At the PBEsol level, CdHgSeTe (space group Pmm2) shows a calculated density of 6.856 g/cc, a mean nearest-neighbour (NN) spacing of 2.702 Å, a length of lattice vector a of 4.473 Å, a lattice parameter b of 4.475 Å, a lattice parameter c of 6.287 Å and an average distance between Se and its 4 nearest neighbours of 2.676 Å.
At the PBE+D3(BJ) level, ordered WS$_{0.5}$Se$_{1.5}$ (space group P3m1) shows a CBM effective mass of 0.46 m₀.
At the r2SCAN level, CuPt-ordered InAs$_{0.5}$Sb$_{0.5}$ shows an atomic volume of 32 Å³ per atom.
At the HSE06@PBE level, a two-dimensional structure of WTe$_2$ (two monolayers in the same orientation, tellurium above tellurium) shows a calculated energy gap of 1.5 eV.
At the HSE06@PBE level, a two-dimensional structure of WSe$_2$ (bilayer, 180° twist, Se on top of Se) (remark: doubtful: the step to a band edge, which was taken from another method's bands, may not hold here) shows an EA of 3.3 eV.
According to LDA, a two-dimensional structure of PtSe$_2$ (bilayer, 180° twist, Se on top of Se) has an EA of 4.7 eV.
At the HSE06@PBE level, a two-dimensional structure of CaCl$_2$ (bilayer, 180° twist, Cl on top of Cl) shows a calculated lowest direct band-gap energy E$_{dir}$ of 7.352 eV.
At the MS2 level, ordered TaGe$_{0.25}$Si$_{1.75}$ (space group Imm2) (remark: doubtful: it includes the strain energy of another functional's geometry) shows a formation enthalpy of -0.3 eV per atom.
At the r2SCAN level, SnPbCSi (space group Pmm2) (1 + 1 superlattice) shows a formation enthalpy of 0.8 eV per atom.
According to PET-MAD-S 1.6 (machine-learned potential), Mo$_6$AlIr (space group P-4m2) (m/n superlattice, m = 2, n = 2) has a G$_{Hill}$ of 107.8 GPa, a Young's modulus (Voigt–Reuss–Hill average) of 273.5 GPa, a VRH Poisson's ratio of 0.269, a polycrystalline longitudinal sound velocity of 5.613 km/s, an isotropic aggregate V$_S$ of 3.156 km/s and a Θ$_D$ (elastic) of 421.6 K.
At the LDA level, Sc$_2$TaNbRu$_2$Fe$_2$ (space group Pma2) (m/n superlattice, m = 2, n = 2) (remark: doubtful) shows a highest spin magnetic moment among all atomic sites of 0.001 Bohr magnetons.
According to PBEsol, ordered NiS$_{0.5}$Se$_{0.5}$ (space group P-6m2) has a density of electronic states g(E) within roughly 0.4 eV on either side of the Fermi level of 0.695 states/eV per atom.
According to PBEsol, CoNiSi$_4$ (space group P4/mmm) has an atomic volume of 13 Å³ per atom.
At the PET-OMat-S (machine-learned potential) level, Rb$_2$Li$_2$SeS (space group P2$_1$/m) (m/n superlattice, m = 2, n = 2) shows a K$_0$ of 22 GPa.
According to SevenNet-l3i5 (machine-learned potential), La$_2$MnCoGe$_2$ (space group P-4m2) has a G$_{Hill}$ of 17.91 GPa, a Young's modulus (Voigt–Reuss–Hill average) of 49.13 GPa, a single-crystal elastic constant C11 of 103.1 GPa, a single-crystal elastic constant C12 of 38.55 GPa, a single-crystal elastic constant C13 of 49.99 GPa and a single-crystal elastic constant C33 of 90.31 GPa.
According to rSCAN, a two-dimensional structure of WSSe (bilayer, 0° twist, S at the hollow site) (remark: doubtful) has an E$_{vac}$ − E$_{VBM}$ of 4.5 eV.
According to BLYP, A15 Nb$_3$Ga has a calculated energy gap of 0.0 eV. As measured, it has a band gap of 0 eV (a metal, no gap).
According to PBE, CeLaTa$_2$Se$_2$ (space group P4mm) has a density of electronic states g(E) within roughly 0.4 eV on either side of the Fermi level of 1.586 states/eV per atom.
According to LDA, a two-dimensional structure of WSTe (remark: doubtful) has an E$_{vac}$ − E$_{VBM}$ of 4.6 eV.
According to PBE, TiFeSn (space group F-43m) has a density of electronic states g(E) within roughly 0.4 eV on either side of the Fermi level of 1.139 states/eV per atom, a spin polarization near E$_F$ of -29.69 % and a highest spin magnetic moment among all atomic sites of 1.581 Bohr magnetons.
At the PBE level, NaAgAuAs (space group Amm2) (m/n superlattice, m = 1, n = 1) shows an average distance between Ag and its 15 nearest neighbours of 3.265 Å.
According to PET-OMAD-S (machine-learned potential), Ga$_3$PAsSb (space group P3m1) has an atomic volume of 24 Å³ per atom.
According to rSCAN, Hf3Ta3Ti2 (space group Pmmm) (1 + 1 superlattice) has a total magnetic moment per atom of 0.3 μ_B/atom.
At the GW (G0W0@PBE) level, zinc-blende Si$_{0.5}$Ge$_{0.5}$ (space group F-43m) (m/n superlattice, m = 1, n = 1) shows a calculated energy gap of 1.0 eV. Measurements on Si0.5Ge0.5 (alloy, amorphous) find an optical gap of 1.43 eV (film, hydrogenated a-Si,Ge:H, about 50 at.% Ge, magnetron sputtered, Tauc plot).
According to PBE+D3(BJ), a two-dimensional structure of TaSSe (bilayer, 0° twist, Se at the hollow site) has a density of electronic states g(E) within roughly 0.2 eV on either side of the Fermi level of 0.791 states/eV per atom and an interlayer binding energy of the bilayer of 0.549 J m-2.
According to r²SCAN+D3(BJ), a two-dimensional structure of SnSeTe (two monolayers in the same orientation, tellurium above tellurium) (remark: doubtful) has a work function of 5.6 eV.
At the revPBE level, MgCdGe2As4 (space group I-4) (1 + 1 superlattice) (remark: doubtful: it includes the strain energy of another functional's geometry) shows a formation enthalpy of -0.2 eV per atom.
According to PBE, NbMoN$_2$ (space group P-3m1) has an atomic volume of 10 Å³ per atom.
At the SevenNet-0 (machine-learned potential) level, Ba$_2$TiRuO$_6$ (space group P4/mmm) shows a formation enthalpy of -2.5 eV per atom.
At the PET-OMAD-S+D3(BJ) (machine-learned potential) level, ordered Hf$_{0.5}$Zr$_{0.5}$O$_2$ (space group Pca2$_1$) (m/n superlattice, m = 2, n = 2) shows an atomic volume of 11 Å³ per atom.
According to rSCAN, fluorite-type CoSi2 (space group Fm-3m) has a density of electronic states g(E) within roughly 0.4 eV on either side of the Fermi level of 0.329 states/eV per atom.
According to revPBE, WMoCo3Ni3 (space group P-6m2) (1 + 1 superlattice) has a density of electronic states g(E) within roughly 0.4 eV on either side of the Fermi level of 0.952 states/eV per atom.